Simulation summary

We ran r2SCAN+rVV10 on PbSn₇S₈ (R3, #146) and found that its calculated bandgap is 1.6 eV.
We ran r2SCAN on GdZrO₄ (P-1, #2) and found that its calculated bandgap is 0.1 eV.
We ran HSEsol on SrGe2VO6 (C2/c) and found that its calculated bandgap is 1.6 eV.
When In₂GeO₂ (P2/m, #10) is calculated with r2SCAN, the calculated bandgap is 0.7 eV.
When RbMgNbO₄ (Pna2₁, #33) is calculated with HSE06, the calculated bandgap is 5.9 eV.
When CuInAlTe₄ (I-4, #82) is calculated with r2SCAN+rVV10, the calculated bandgap is 0.0 eV.
When Ag4NiTe4 (P21/m) is calculated with r2SCAN+rVV10, the calculated bandgap is 0.0 eV.
When Mg6SiO8 (Fm-3m) is calculated with r2SCAN, the calculated bandgap is 5.9 eV.
We ran HSE06 on Zn2BeSe3 (Cmc21) and found that its calculated bandgap is 3.3 eV.
We ran r2SCAN on Cr₂₅Ge₃ (P-4m2, #115) and found that its calculated bandgap is 0.0 eV.
When BaPF (P2₁/m, #11) is calculated with HSE06, the calculated bandgap is 0.7 eV.
When α-NbO2 (I41/a) is calculated with r2SCANh, the calculated bandgap is 1.4 eV. Experimentally, it has a band gap of 0.88 eV.
When Sr₂Ca₂MnTiGe₂O₁₂ (P1, #1) is calculated with HSE06, the calculated bandgap is 3.0 eV.
When GdTaN2 (P63/mmc) is calculated with r2SCAN, the calculated bandgap is 0.0 eV.
When Fe₅AgSe₂ (Amm2, #38) is calculated with r2SCAN+rVV10, the calculated bandgap is 0.0 eV.
We ran r2SCAN+U+rVV10 on Cr3Si4O12 (C2) and found that its calculated bandgap is 1.8 eV.
We ran HSE06 on Sr₂TaMoO₆ (I4/m, #87) and found that its calculated bandgap is 1.7 eV.
When CuAlW2N4 (Pnnm) is calculated with r2SCAN, the calculated bandgap is 1.2 eV.
When CoSnF7 (Imma) is calculated with r2SCAN+U+rVV10, the calculated bandgap is 2.0 eV.
We ran r2SCAN+rVV10 on Bi₂CuInO₆ (C2/m, #12) and found that its calculated bandgap is 0.7 eV.
When Zr₃CO₄ (R-3m, #166) is calculated with r2SCAN+rVV10, the calculated bandgap is 0.3 eV.
When TbInSiO₅ (P2₁/c, #14) is calculated with r2SCAN (remark: 4f levels left out), the calculated bandgap is 3.4 eV.
We ran HSE06 on BaAu2S2 (I41/amd) and found that its calculated bandgap is 2.6 eV. As measured, BaAu2S2 (I41/amd) has a band gap of 2.49 eV.
We ran r2SCAN+U on TiRu₃O₆ (P-1, #2) and found that its calculated bandgap is 0.0 eV.